First-principles data

Task: estimate the r2SCAN result for alpha-MnS (space group Fm-3m).
Answer: enthalpy of formation -1.08 eV per atom
Measurements on it find a formation enthalpy of -214 kJ/mol (298 K, thermochemical tables).

Q: What does r2SCAN (on a learned potential's structures, which DFT didn't relax again where its forces were small, with any size correction from that potential's own relaxations) give for scheelite-type LaAsO4 (ion: H, by: interstitial, directions: 1)?
A: The migration energy E_m of H_i along the easiest route is 0.29 eV.